formula & space group & measured & theory & result \\
\hline
InPd$_{5}$Se$_{2}$ & No. 139 & - & r2SCAN+rVV10 & C$_{abs}$/V of a small sphere in water (400–700 nm) 16 μm²/μm³; C$_{abs}$/V of a small sphere in water (700–1350 nm) 3.6 μm²/μm³ \\
TiTe & No. 109 & - & r2SCAN & Ti 3d contribution to N(E$_{F}$) in states per eV per Ti atom 0.29; Te 5s contribution to N(E$_{F}$) in states per eV per Te atom 0.001; Te 5p contribution to N(E$_{F}$) in states per eV per Te atom 0.007 \\
PdLa$_{3}$ & No. 62 & - & r2SCAN & ρ × λ (worst axis) 33.5 ×10⁻¹⁶ Ω m² \\
Gd2Mo2O7 & I41/a & Gd2Mo2O7 (Fd-3m): ordered moment 0.8 μB (for Mo, 1.7 K, neutron powder diffraction); Gd2Mo2O7 (pyrochlore, Fd-3m): ordered moment 5.7 μB (for Gd, saturation value, neutron diffraction) & HSE06 & maximum absolute local magnetic moment on Gd (atomic-sphere integration) 6.86 μ_B; maximum absolute local magnetic moment on Mo (atomic-sphere integration) 1.13 μ_B \\
Pd$_{4}$MgSr$_{2}$As$_{3}$ & No. 115 & - & r2SCAN & plasma frequency 3.70 eV; v$_{F}$,rms 4.67 ×10⁵ m/s; product of electrical resistivity ρ and carrier mean free path λ 17.8 ×10⁻¹⁶ Ω m²; minimum plasma energy ħω_p 3.06 eV; ħω_p (max) 3.98 eV; figure of merit ρλ along the optimal transport axis 15.0 ×10⁻¹⁶ Ω m² \\
SnMnTeO$_{6}$ & No. 163 & - & r2SCAN+U & stiffness matrix element C$_{11}$ 281 GPa; stiffness matrix element C$_{12}$ 138 GPa; stiffness matrix element C$_{13}$ 68.0 GPa; stiffness matrix element C$_{33}$ 139 GPa; stiffness matrix element C$_{44}$ 44.4 GPa; stiffness matrix element C$_{15}$ -3.7 GPa \\
ZnCu$_{2}$MgSr & No. 44 & - & r2SCAN & Sr 4d contribution to N(E$_{F}$) in states per eV per Sr atom 0.79; Cu 3d contribution to N(E$_{F}$) in states per eV per Cu atom 0.070; Zn 3d contribution to N(E$_{F}$) in states per eV per Zn atom 0.006 \\
Li5NbO5 & C2/c & - & r2SCAN & B/G 1.74; v$_{l}$ 6.89 km s⁻¹; sound velocity v$_{T}$ (shear mode) 3.93 km s⁻¹; average elastic wave velocity v$_{m}$ 4.37 km s⁻¹; Debye characteristic temperature 598 K; minimum lattice thermal conductivity 1.7 W/m·K \\